First-principles data

At the PBE+D3(BJ) level, GeSe<sub>2</sub> in P-3m1, No. 164 shows a D<sub>calc</sub> of 5.736 g/cm^3, a ⟨d<sub>NN</sub>⟩ of 2.574 Å, a unit-cell edge length a of 3.603 Å, a c of 5.938 Å and an avg. NN distance at the Ge site (6 neighbors) of 2.574 Å. In experiments on GeSe2 (amorphous), the density is 4.16 g/cm³ (293 K).
According to DFT-PBEsol, Co3Pd in R-3m has a ΔE<sub>f</sub> of 0.10 eV/atom.
At the PBEsol+D3 level, ordered ZnS<sub>0.25</sub>Te<sub>0.75</sub> in Pmm2, No. 25 shows a ΔE<sub>f</sub> of -0.34 eV/atom.
According to DFT-PBEsol, calcite-type ScBO<sub>3</sub> in R-3c, No. 167 (+1.2% shear strain between [0001] and [1-100]) (remark: doubtful: differences from other cells or methods may come from unequal k-meshes, smearings or other settings) has a lowest zone-centre optic mode frequency (negative when imaginary) of 172.4 cm-1.
According to DFT-PBE, Ir<sub>3</sub>Te<sub>5</sub>Se in Cm, No. 8 (+1.6% biaxial strain in the (010) plane) has a maximum distance from Ir to its first-shell neighbors of 2.772 Å and an ε<sub>zz</sub> (z normal to the (010) plane) of -1.000 %.
At the DFT-PBE level, Sr<sub>7</sub>CaZr<sub>8</sub>O<sub>24</sub> in Pm-3m, No. 221 (on the lattice of Sr7CaTi8O24) shows a theoretical band-gap energy of 3.59 eV.
According to HSE06@PBE, ordered Ge<sub>0.5</sub>Si<sub>0.5</sub>O<sub>2</sub> in P6<sub>3</sub>, No. 173 has a theoretical band-gap energy of 6.12 eV.
At the DFT-PBE level, Y<sub>4</sub>Mn<sub>13</sub>B<sub>4</sub> in Cmmm, No. 65 shows a unit-cell edge length a of 12.54 Å, a b-axis lattice constant of 12.87 Å and a c of 3.939 Å.
According to DFT-r2SCAN, Re<sub>2</sub>SSe<sub>2</sub>Te in P3m1, No. 156 has a net magnetic moment μ of 0.08 μ_B/atom.
According to DFT (LDA), RuNi in R-3m, No. 166 (-1.6% biaxial strain in the (0001) plane) has a unit-cell edge length a of 2.528 Å, a c of 12.45 Å, a D<sub>calc</sub> of 11.54 g/cm^3, a ⟨d<sub>NN</sub>⟩ of 2.528 Å, a minimum first-shell distance around Ni of 2.528 Å and a maximum distance from Ni to its first-shell neighbors of 2.537 Å.
According to MACE-MPA-0+D3(BJ) (machine-learned potential), CaSrHf<sub>2</sub>O<sub>6</sub> in P4/mmm, No. 123 has a ΔE<sub>f</sub> of -3.55 eV/atom.
According to DFT (LDA), CoCuIn in P3m1, No. 156 (-0.5% biaxial strain in the (0001) plane) has a volume per atom of 13.1 Å³/atom.
According to DFT-PBE, PtAu in P4/mmm (+1% biaxial strain in the (110) plane) (remark: without LO-TO splitting) has a highest optical phonon frequency at Γ of 160 cm-1.
According to PBE+D4, ordered In<sub>0.75</sub>Ga<sub>0.25</sub>Bi in Pmm2, No. 25 (+2.4% biaxial strain in the (100) plane) has a volume per atom of 29.3 Å³/atom.
According to DFT-r2SCAN, L12 PdCu<sub>3</sub> (+2% biaxial strain in the (001) plane) (remark: doubtful) has a mean magnitude of the group velocity on the Fermi surface of 7.520 10⁵ m/s.
At the DFT (LDA) level, InAl<sub>2</sub>BP<sub>4</sub> in R3m, No. 160 shows a volume per atom of 19.0 Å³/atom.
According to PET-MAD-S 1.6 (machine-learned potential), SiGe in Cm has a volume per atom of 21.4 Å³/atom.
At the DFT-HSE06 level, TlAlPAs in P3m1, No. 156 (on the lattice of InAlPAs) shows a theoretical minimum vertical band gap of 0.466 eV.
At the MACE-MPA-0 (machine-learned potential) level, RhCuAl4 in I422 shows a ΔE<sub>f</sub> of -0.48 eV/atom.
At the DFT-r2SCAN level, Zn2SSe in P3m1 shows a unit-cell edge length a of 3.907 Å, a c of 19.17 Å, a D<sub>calc</sub> of 4.753 g/cm^3, a ⟨d<sub>NN</sub>⟩ of 2.369 Å, a minimum first-shell distance around Se of 2.420 Å and a maximum distance from Se to its first-shell neighbors of 2.459 Å.
According to DFT-PBE, ScGa<sub>2</sub>AlO<sub>6</sub> in Cm, No. 8 (at 5 GPa) has an electron effective mass m* of 0.35 m_0.
According to DFT (LDA), HfTiO4 in Pmmn (at 20 GPa) has a theoretical band-gap energy of 2.23 eV. Experiment gives HfTiO4 (orthorhombic, Pbcn) an optical gap of 3.42 eV (film, annealed, indirect allowed transition, XPS Hf:Ti 0.38:0.62, optical absorption).
At the HSE06@PBE level, rutile-type ZrO2 in P42/mnm shows a theoretical band-gap energy of 5.61 eV. When ZrO2 (phase not stated) is measured, the band gap is 5.8 eV.
At the DFT-PBE level, MgCu2-type ScNi<sub>2</sub> shows a volume per atom of 13.8 Å³/atom. Measurements on it find a volume of 13.84 Å³/atom (diffraction).